Simulation summary

Crystal, Space group, System, Theory, Remark, Highest optical phonon frequency at Γ [cm⁻¹], lab value
ordered Cd₀.₅Zn₀.₅Se, R3m, -, PBEsol+D3, without LO-TO splitting, 231, -
zinc-blende gallium(III) antimonide, -, -, PET-OMat-S (machine-learned potential), without LO-TO splitting, 212, "highest zone-centre phonon 225.6 cm⁻¹ (zinc blende, Raman scattering)"
MnTe (manganese(II) telluride), Fm-3m, -, r2SCAN, doubtful; without LO-TO splitting, 109, "MnTe (F-43m): highest zone-centre phonon 190 cm⁻¹ (film, 17 K, Raman scattering)"
BiSbTe₃, -, "nanosheet, in-plane strain: +3%, biaxial", PBE+D3, without LO-TO splitting, 154, -